First-principles data

tetragonal AgAu2N in P4/mmm
functional: HSE06
computed energy gap: 0.63 eV

Si4Ge2As3P3, 2D form
functional: LDA
remark: doubtful
ionisation energy: 5.56 eV

hexagonal PdCu3InBi in P-6m2, 8 GPa
functional: PBE
computed energy gap: 0.00 eV

orthorhombic Ga4NAs3 in Cmmm, keeping the In4NAs3 lattice
functional: PBE
DOS near E_F (about ±0.2 eV): 0.565 states/eV per atom

orthorhombic ordered Ti0.75Hf0.25Si in Pmmm
functional: PBEsol
computed energy gap: 0.00 eV

rhombohedral GaInAsBi in R3m
functional: PBE
cell volume per atom: 31.5 A^3/atom

YScAlN3 in C2/m, at 3 GPa
functional: SCAN
computed energy gap: 0.74 eV

tetragonal TeO2 in P43212
functional: HSE06@PBE
computed smallest direct gap: 3.979 eV
experiment: smallest direct gap 3.79 eV (alpha-TeO2 (paratellurite), powder, diffuse reflectance spectroscopy)

Zn2SSe in R3m, at 3 GPa
functional: PBE
static dielectric constant: 9.5

monoclinic Mg3In3Si2 in Pm, (001) biaxial strain, ε = -2.4%
functional: PET-MAD-S 1.6 (machine-learned potential)
ΔE vs. the undeformed cell: 7.352 meV/atom
half-trace of the in-plane stress tensor (compression negative): -2.296 GPa

Ca2TeO5 in C2/c
functional: SevenNet-0 (machine-learned potential)
cell volume per atom: 13.3 A^3/atom

orthorhombic Hf3MoN4 in Cmmm
functional: SCAN
remark: doubtful: it includes the strain energy of another functional's geometry
ΔH_f: -1.59 eV/atom

rhombohedral Hf5CN4 in R-3m
functional: PET-OMat-S (machine-learned potential)
elastic stiffness c44: 168.9 GPa
ν_H: 0.252
polycrystalline longitudinal sound velocity: 5.756 km s⁻¹
polycrystalline transverse sound velocity: 3.313 km s⁻¹
elastic Debye temperature θ_D: 480.4 K

cubic NaMoS3 in Pm-3m
functional: LDA
remark: without LO-TO splitting
ω_max(Γ): 374 1/cm

ZnSe in P6222
functional: Stillinger-Weber (force field)
remark: without LO-TO splitting
ω_max(Γ): 281 1/cm
experiment: ZnSe (zinc blende, F-43m): highest zone-centre phonon 205 cm⁻¹ (powder, 300 K, Raman scattering)

orthorhombic tridymite (SiO2) in C2221
functional: revPBE+D3(BJ)
cell volume per atom: 13.1 A^3/atom
experiment: volume 15.08 Å³/atom (diffraction)

Ga3AlN2As2 in Cmm2, -1% biaxial strain in the (001) plane
functional: PBEsol
a: 7.042 Å
b: 7.117 Å
lattice constant c: 5.136 Å
mass per unit volume: 5.342 g/cm³
mean NN distance: 2.094 Å
minimum first-shell coordination distance d_min of N: 1.950 Å

orthorhombic CeAu4Si2 in Cmmm, (100) biaxial strain, ε = -1.5%
functional: PBE
remark: doubtful
DOS near E_F (about ±0.2 eV): 1.203 states/eV per atom
spin polarisation near the Fermi level: 65.39 %
ΔE vs. the undeformed cell: 4.898 meV/atom

rock-salt VO in Fm-3m, on the lattice of VN
functional: PBEsol
remark: doubtful; without LO-TO splitting
ω_max(Γ): 301 1/cm

rhombohedral Nb4Se3 in R-3m
functional: GFN1-xTB (tight binding)
remark: without LO-TO splitting
ω_max(Γ): 288 1/cm

monoclinic CdMnPI in Cm, +2% equibiaxial strain in (001), other strain components zero
functional: optB86b-vdW
net magnetization: 0.00 μ_B/atom

cubic HfO2
functional: PBE0@PBE
computed energy gap: 6.37 eV
experiment: HfO2 (monoclinic, P21/c): band gap 5.54 eV (single crystal, optical measurement quoted from earlier work)

vacancy-ordered double perovskite Cs2SnCl6, (110) biaxial strain, ε = -1%
functional: PBE
remark: without LO-TO splitting
ω_max(Γ): 281 1/cm
experiment: unstrained Cs2SnCl6 (vacancy-ordered double perovskite, Fm-3m): highest zone-centre phonon 308 cm⁻¹ (powder, Raman spectroscopy)

tetragonal Ni3CuAl4 in P4/mmm
functional: PBEsol
a: 4.063 Å
lattice constant c: 5.812 Å
mass per unit volume: 6.016 g/cm³
mean NN distance: 2.489 Å
minimum first-shell coordination distance d_min of Cu: 2.516 Å
longest Cu–X distance (X = first-shell neighbor): 2.516 Å